Calculated properties

formula & space group & measured & theory & remark & volume [Å³ per atom] \\
\hline
ordered Hf0.5Ti0.5Ag & Cmm2 & - & r²SCAN & - & 18.1 \\
CaMgIn & P4/nmm & - & MACE-MPA-0 (machine-learned potential) & - & 28.5 \\
La4ZnAl2 & R-3m & - & PBEsol & - & 28.7 \\
ruthenium phosphide RuP & C2/m & - & vdW-DF2 & - & 15.2 \\
indium vanadium oxide In2VO5 & Cmcm & In2VO5 (Pnma): volume = 11.62 Å³/atom (diffraction) & PBEsol & - & 13.1 \\
Y-In-Al compound YInAl2 & P4/mmm & - & HSEsol & - & 20.3 \\
Ta-Nb-W compound Ta3NbW3 & Amm2 & - & PBEsol & doubtful: it relaxed to a cell whose proportions differ from the given one's by over 8% & 16.6 \\
Pu-Al compound PuAl4 & Imma & - & PBEsol & not the ground state & 18.3 \\
Ca2AlGeAs & P21/m & - & PBEsol & - & 24.0 \\
La8Sb3As2S3 & C2/m & - & MACE-MPA-0 (machine-learned potential) & - & 30.2 \\
V-Pd compound VPd & P4/nmm & - & PET-OMat-S (machine-learned potential) & - & 14.4 \\
palladium platinum silicide PdPtSi4 & Fdd2 & - & GAM & doubtful: it relaxed to a cell whose proportions differ from the given one's by over 8% & 15.2 \\
Al3GaSe3S2 & Cm & - & MACE-MPA-0 (machine-learned potential) & - & 21.1 \\
Ag2In2Te3Se & C2 & - & PET-MAD-S 1.6+D3(BJ) (machine-learned potential) & - & 31.8 \\
ordered Ta1.5Nb0.5SnO6 & P1 & - & r²SCAN+D3(BJ) & - & 12.8 \\
Zr-Au compound Zr8Au & I4/mmm & - & r²SCAN & - & 22.3 \\
yttrium zirconium germanide YZrGe & P4/nmm & - & PBEsol & - & 22.4 \\
MgPb3S3Se & Cm & - & r²SCAN & - & 25.2 \\
ScGeTe4 & Cmc21 & - & r²SCAN+rVV10 & - & 29.8 \\
ordered CaHf0.5Zr1.5Ir2 & C222 & - & BEEF-vdW & - & 22.8 \\
AgAsO2 & C2 & - & r²SCAN & - & 16.6 \\
mercury sulfide HgS & P42/mnm & HgS (F-43m): volume = 25.05 Å³/atom (diffraction) & PBEsol & - & 26.9 \\
hafnium vanadium germanide HfVGe & Fmmm & - & r²SCAN & - & 16.4 \\
titanium nickel phosphide TiNiP & Pnma & - & SevenNet-l3i5 (machine-learned potential) & - & 12.5 \\